Compound	Symmetry	System	expt.	Method	Result
Si5Sn	R32	-	-	DFT-PBEsol	crystal density 4.147 g/cm³; mean distance to the closest neighbouring atom 2.618 Å; lattice parameter a 5.942 Å; lattice parameter c 10.18 Å; average distance from the Si site to its 12 nearest neighbors 2.996 Å
rock-salt magnesium sulfide	-	-	density 2.66 g/cm³ (NaCl type), a = 5.19 Å (NaCl, 298 K)	DFT-PBEsol	crystal density 2.694 g/cm³; mean distance to the closest neighbouring atom 2.590 Å; lattice parameter a 5.180 Å; average distance from the Mg site to its 6 nearest neighbors 2.590 Å
laurite (ruthenium disulfide)	-	-	density 6 g/cm³ (laurite, pyrite type), a = 5.609 Å	DFT-PBEsol	crystal density 6.317 g/cm³; mean distance to the closest neighbouring atom 2.242 Å; lattice parameter a 5.580 Å; average distance from the S site to its 4 nearest neighbors 2.300 Å
RhGa	P2_13	-	-	DFT-PBEsol	crystal density 10.34 g/cm³; mean distance to the closest neighbouring atom 2.506 Å; lattice parameter a 4.805 Å; average distance from the Rh site to its 13 nearest neighbors 2.750 Å
rock-salt scandium monoselenide	Fm-3m	uniaxially strained by +0.75% along [110]	-	DFT-PBEsol	crystal density 5.231 g/cm³; mean distance to the closest neighbouring atom 2.697 Å; shortest Se–X distance (X in the first shell) 2.697 Å; longest center-to-vertex distance in the Se coordination polyhedron 2.701 Å; strain averaged over the two transverse directions -0.258 %
cubic Na3Sb	Fm-3m	-	Na3Sb (hexagonal, P63/mmc): density 2.67 g/cm³ (calculated from crystal structure)	DFT-PBEsol	crystal density 3.069 g/cm³; mean distance to the closest neighbouring atom 3.224 Å; lattice parameter a 7.446 Å; average distance from the Na site to its 8 nearest neighbors 3.224 Å
NbTiMo2	Cmmm	-	-	DFT-PBEsol	crystal density 8.714 g/cm³; mean distance to the closest neighbouring atom 2.688 Å; lattice parameter a 3.178 Å; b 4.553 Å; lattice parameter c 8.762 Å; average distance from the Ti site to its 8 nearest neighbors 2.723 Å
zinc-blende ZnSe	F-43m	+1.5% biaxial strain in the (001) plane	unstrained ZnSe (F-43m): density 5.26 g/cm³ (300 K)	DFT-PBEsol	crystal density 5.312 g/cm³; mean distance to the closest neighbouring atom 2.448 Å; shortest Se–X distance (X in the first shell) 2.448 Å; longest center-to-vertex distance in the Se coordination polyhedron 2.448 Å; strain perpendicular to the (001) plane -1.821 %
ordered Ta0.75Nb0.25C	Pm-3m	-	-	DFT-PBEsol	crystal density 12.93 g/cm³; mean distance to the closest neighbouring atom 2.222 Å; lattice parameter a 4.444 Å; average distance d_avg from Ta to the 6 nearest atoms 2.222 Å; average distance d_avg from Nb to the 6 nearest atoms 2.222 Å
GaSb (gallium antimonide)	-	ε_biax = -2% in the (001) plane	unstrained GaSb (F-43m): density 5.62 g/cm³ (298 K)	DFT-PBEsol	crystal density 5.711 g/cm³; mean distance to the closest neighbouring atom 2.625 Å; shortest Ga–X distance (X in the first shell) 2.625 Å; longest center-to-vertex distance in the Ga coordination polyhedron 2.625 Å; strain perpendicular to the (001) plane 1.718 %
fluorite-type PtGa2	Fm-3m	-	a = 5.91 Å (C1 (fluorite or antifluorite type))	DFT-PBEsol	crystal density 10.70 g/cm³; mean distance to the closest neighbouring atom 2.564 Å; lattice parameter a 5.922 Å; average distance from the Pt site to its 8 nearest neighbors 2.564 Å
Sc3ZnC	Pm-3m	-	-	DFT-PBEsol	crystal density 3.969 g/cm³; mean distance to the closest neighbouring atom 2.416 Å; lattice parameter a 4.461 Å; average distance from the Zn site to its 12 nearest neighbors 3.155 Å
TaCo2Al	P4/mmm	-	-	DFT-PBEsol	crystal density 10.84 g/cm³; mean distance to the closest neighbouring atom 2.500 Å; lattice parameter a 2.778 Å; lattice parameter c 6.466 Å; average distance from the Ta site to its 12 nearest neighbors 2.685 Å
TiTaIr2	P4/mmm	-	-	DFT-PBEsol	crystal density 16.87 g/cm³; mean distance to the closest neighbouring atom 2.685 Å; lattice parameter a 2.891 Å; lattice parameter c 7.222 Å; average distance from the Ir site to its 14 nearest neighbors 2.901 Å
L12 TiPd3	-	uniaxially strained by -1.6% along [001]	-	DFT-PBEsol	crystal density 10.59 g/cm³; mean distance to the closest neighbouring atom 2.721 Å; shortest Ti–X distance (X in the first shell) 2.721 Å; longest center-to-vertex distance in the Ti coordination polyhedron 2.750 Å; strain averaged over the two transverse directions 0.583 %
LuPO3	R-3c	-	-	DFT-r2SCAN	crystal density 6.535 g/cm³; mean distance to the closest neighbouring atom 1.803 Å; lattice parameter a 5.465 Å; lattice parameter c 14.97 Å; average distance from the P site to its 3 nearest neighbors 1.688 Å
RbW3	Fm-3m	-	-	DFT-PBEsol	crystal density 14.88 g/cm³; mean distance to the closest neighbouring atom 2.847 Å; lattice parameter a 6.576 Å; average distance d_avg from Rb to the 8 nearest atoms 2.847 Å; average distance d_avg from W to the 8 nearest atoms 2.847 Å
GeS (germanium monosulfide)	P-6m2	-	GeS (amorphous): density 3.31 g/cm³ (freshly precipitated powder)	DFT-r2SCAN	crystal density 4.391 g/cm³; mean distance to the closest neighbouring atom 2.725 Å; lattice parameter a 3.604 Å; lattice parameter c 3.520 Å; average distance from the Ge site to its 6 nearest neighbors 2.725 Å
half-Heusler LuNiSb	F-43m	-	a = 6.226 Å (295 K, powder X-ray diffraction)	DFT-PBEsol	crystal density 9.983 g/cm³; mean distance to the closest neighbouring atom 2.678 Å; lattice parameter a 6.184 Å; average distance from the Lu site to its 4 nearest neighbors 2.678 Å
CaAuP	F-43m	-	-	DFT-PBEsol	crystal density 6.920 g/cm³; mean distance to the closest neighbouring atom 2.754 Å; lattice parameter a 6.360 Å; average distance from the P site to its 4 nearest neighbors 2.754 Å
Pt (platinum)	-	ε_biax = +1.5% in the (001) plane	unstrained Pt (cubic, Fm-3m): density 21.4 g/cm³	DFT-PBEsol	crystal density 21.38 g/cm³; mean distance to the closest neighbouring atom 2.761 Å; shortest Pt–X distance (X in the first shell) 2.761 Å; longest center-to-vertex distance in the Pt coordination polyhedron 2.812 Å; strain perpendicular to the (001) plane -2.198 %
rock-salt NaCl	Fm-3m	+1.6% uniaxial strain along [110]	unstrained NaCl (halite, Fm-3m): density 2.16 g/cm³ (298 K)	DFT-PBEsol	crystal density 2.202 g/cm³; mean distance to the closest neighbouring atom 2.792 Å; shortest Cl–X distance (X in the first shell) 2.792 Å; longest center-to-vertex distance in the Cl coordination polyhedron 2.810 Å; strain averaged over the two transverse directions -0.449 %
In4PN3	P-43m	-	-	DFT-PBEsol	crystal density 6.245 g/cm³; mean distance to the closest neighbouring atom 2.233 Å; lattice parameter a 5.211 Å; average distance d_avg from P to the 4 nearest atoms 2.430 Å; average distance d_avg from N to the 4 nearest atoms 2.205 Å
B2 LuIr	-	-	a = 3.33 Å (diffraction)	DFT-PBEsol	crystal density 16.73 g/cm³; mean distance to the closest neighbouring atom 2.871 Å; lattice parameter a 3.316 Å; average distance from the Lu site to its 8 nearest neighbors 2.871 Å
ordered Ta1.5Nb0.5C	P3m1	-	-	DFT-r2SCAN	crystal density 13.15 g/cm³; mean distance to the closest neighbouring atom 2.190 Å; lattice parameter a 3.116 Å; lattice parameter c 9.906 Å; average distance from the Nb site to its 3 nearest neighbors 2.200 Å
Li2CaPbO4	I-42m	-	-	DFT-PBEsol	crystal density 5.516 g/cm³; mean distance to the closest neighbouring atom 2.035 Å; lattice parameter a 5.328 Å; lattice parameter c 6.896 Å; average distance from the Pb site to its 4 nearest neighbors 2.079 Å
hexagonal close-packed lead	-	-	a = 3.48, c = 5.59 Å (diffraction); Pb (phase not stated): density 11.35 g/cm³ (293 K, compressed)	DFT-PBEsol	crystal density 11.49 g/cm³; mean distance to the closest neighbouring atom 3.442 Å; lattice parameter a 3.442 Å; lattice parameter c 5.837 Å; minimum distance from Pb to any other atom 3.442 Å
Ti2Ag	I4/mmm	-	a = 2.95 Å (MoSi2 type (C11b))	DFT-PBEsol	crystal density 6.811 g/cm³; mean distance to the closest neighbouring atom 2.806 Å; lattice parameter a 2.892 Å; lattice parameter c 11.87 Å; average distance from the Ag site to its 12 nearest neighbors 2.888 Å
AlGa3P4	I-42m	-	-	DFT-PBEsol	crystal density 3.702 g/cm³; mean distance to the closest neighbouring atom 2.357 Å; lattice parameter a 5.446 Å; lattice parameter c 10.89 Å; average distance from the Al site to its 4 nearest neighbors 2.363 Å
RhAl3	P-6m2	-	-	DFT-PBEsol	crystal density 5.043 g/cm³; mean distance to the closest neighbouring atom 2.606 Å; lattice parameter a 2.883 Å; lattice parameter c 8.409 Å; average distance from the Rh site to its 12 nearest neighbors 2.705 Å
ordered Mg0.25Zn0.75O	Pm-3m	-	-	DFT-PBEsol	crystal density 6.108 g/cm³; mean distance to the closest neighbouring atom 2.130 Å; lattice parameter a 4.260 Å; average distance d_avg from Mg to the 6 nearest atoms 2.130 Å; average distance d_avg from Zn to the 6 nearest atoms 2.130 Å
ordered Na0.5Li2.5Sb	P3m1	-	-	DFT-PBEsol	crystal density 2.992 g/cm³; mean distance to the closest neighbouring atom 2.758 Å; lattice parameter a 4.718 Å; lattice parameter c 8.673 Å; average distance d_avg from Na to the 9 nearest atoms 3.112 Å; average distance d_avg from Li to the 9 nearest atoms 2.980 Å